Simulation summary

diamond (carbon) by DFT-r2SCAN -> aggregate shear modulus 551 GPa, Young's modulus (isotropic average) 1176 GPa, polycrystalline Poisson's ratio ν 0.0671, single-crystal elastic constant C11 1116 GPa, single-crystal elastic constant C12 121 GPa, single-crystal elastic constant C13 121 GPa [measured: shear modulus 535 GPa (diamond), Young's modulus 1141 GPa (diamond, indenter tip), Poisson's ratio 0.07 (diamond, CVD), C11 1076 GPa (diamond, single crystal, 293 K, ultrasonic), C12 125 GPa (cubic, single crystal)]
spinel zinc chromite by revPBE -> aggregate shear modulus 65.6 GPa, Young's modulus (isotropic average) 174 GPa, polycrystalline Poisson's ratio ν 0.325, single-crystal elastic constant C11 238 GPa, single-crystal elastic constant C12 130 GPa, single-crystal elastic constant C13 130 GPa
Gd3Ga5O12 garnet by DFT-PBE -> aggregate shear modulus 76.4 GPa, Young's modulus (isotropic average) 196 GPa, polycrystalline Poisson's ratio ν 0.283, single-crystal elastic constant C11 246 GPa, single-crystal elastic constant C12 103 GPa, single-crystal elastic constant C13 103 GPa [measured: shear modulus 88.41 GPa (garnet, single crystal, 293 K, Hill average of single-crystal constants, adiabatic, ultrasonic pulse), Young's modulus 226.2 GPa (garnet, 298 K, Hill average of single-crystal stiffnesses), Poisson's ratio 0.28 (garnet, single crystal, average from measured elastic constants, Brillouin scattering), C11 285.7 GPa (ultrasonic velocities), C12 116 GPa (garnet)]
tetragonal WSi2 (space group I4/mmm) by OFR2 -> aggregate shear modulus 200 GPa, Young's modulus (isotropic average) 467 GPa, polycrystalline Poisson's ratio ν 0.165, single-crystal elastic constant C11 442 GPa, single-crystal elastic constant C12 123 GPa, single-crystal elastic constant C13 101 GPa [measured: shear modulus 204 GPa, Young's modulus 438 GPa (tetragonal), Poisson's ratio 0.14, C11 442.8 GPa, C12 121.7 GPa, C13 81 GPa]
orthorhombic cesium lead tribromide by B3LYP -> aggregate shear modulus 6.75 GPa, Young's modulus (isotropic average) 17.8 GPa, polycrystalline Poisson's ratio ν 0.321, single-crystal elastic constant C11 26.4 GPa, single-crystal elastic constant C12 9.7 GPa, single-crystal elastic constant C13 15.2 GPa [measured: Young's modulus 15.8 GPa]
rutile germania (space group P4_2/mnm, #136) by BEEF-vdW -> aggregate shear modulus 122 GPa, Young's modulus (isotropic average) 304 GPa, polycrystalline Poisson's ratio ν 0.242, single-crystal elastic constant C11 252 GPa, single-crystal elastic constant C12 135 GPa, single-crystal elastic constant C13 145 GPa [measured: shear modulus 150 GPa (tetragonal, isotropic average), Young's modulus 378 GPa (tetragonal), Poisson's ratio 0.26 (tetragonal, isotropic average), C11 337.2 GPa (single crystal, ultrasonics), C12 188.2 GPa (rutile structure, 298 K), C13 187.4 GPa (rutile structure, 298 K)]
orthorhombic bismuth zinc oxyborate (space group Pba2, #32) by r2SCAN+rVV10 -> aggregate shear modulus 49.4 GPa, Young's modulus (isotropic average) 129 GPa, polycrystalline Poisson's ratio ν 0.305, single-crystal elastic constant C11 181 GPa, single-crystal elastic constant C12 73.9 GPa, single-crystal elastic constant C13 79.2 GPa
rock-salt YS (space group Fm-3m) by HSEsol -> aggregate shear modulus 50.2 GPa, Young's modulus (isotropic average) 131 GPa, polycrystalline Poisson's ratio ν 0.299, single-crystal elastic constant C11 265 GPa, single-crystal elastic constant C12 30.0 GPa, single-crystal elastic constant C13 30.0 GPa [measured: shear modulus 48.88 GPa (single crystal, isotropic average of ultrasonic single-crystal elastic constants), Young's modulus 125.5 GPa (single crystal, isotropic average of ultrasonic single-crystal elastic constants), Poisson's ratio 0.284 (single crystal, isotropic average of ultrasonic single-crystal elastic constants), C11 250 GPa, C12 20 GPa]
distorted-rutile niobium dioxide (space group I4_1/a, #88) by RPBE -> aggregate shear modulus 76.9 GPa, Young's modulus (isotropic average) 203 GPa, polycrystalline Poisson's ratio ν 0.321, single-crystal elastic constant C11 295 GPa, single-crystal elastic constant C12 126 GPa, single-crystal elastic constant C13 137 GPa [measured: shear modulus 97.7 GPa (tetragonal, 298 K, Hill average from single-crystal constants, ultrasonic pulse), Poisson's ratio 0.319 (tetragonal, 296 K, Hill average from single-crystal constants, ultrasonic pulse), C11 433 GPa (single crystal, 293 K), C12 93 GPa (low-temperature phase (distorted rutile), single crystal, low temperature), C13 171 GPa (low-temperature phase (distorted rutile), single crystal, low temperature)]
Ti2GeC MAX phase (space group P6_3/mmc, #194) by revPBE -> aggregate shear modulus 103 GPa, Young's modulus (isotropic average) 250 GPa, polycrystalline Poisson's ratio ν 0.218, single-crystal elastic constant C11 276 GPa, single-crystal elastic constant C12 72.6 GPa, single-crystal elastic constant C13 89.6 GPa
CsCl-type cesium bromide by PBE+D3 -> aggregate shear modulus 8.76 GPa, Young's modulus (isotropic average) 21.9 GPa, polycrystalline Poisson's ratio ν 0.251, single-crystal elastic constant C11 29.5 GPa, single-crystal elastic constant C12 7.2 GPa, single-crystal elastic constant C13 7.2 GPa [measured: shear modulus 8.81 GPa (CsCl structure, 300 K, Hill average of single-crystal constants, ultrasonic pulse), Young's modulus 22 GPa, Poisson's ratio 0.266 (CsCl structure, polycrystal, 298 K, Voigt-Reuss-Hill average of single-crystal constants, from single-crystal elastic constants), C11 30.91 GPa (single crystal, 300 K, adiabatic, ultrasonic), C12 7.8 GPa (300 K)]
orthorhombic cesium tetrachloromercurate (space group Pnma, #62) by DFT (LDA) -> aggregate shear modulus 3.97 GPa, Young's modulus (isotropic average) 10.9 GPa, polycrystalline Poisson's ratio ν 0.374, single-crystal elastic constant C11 43.0 GPa, single-crystal elastic constant C12 11.7 GPa, single-crystal elastic constant C13 9.3 GPa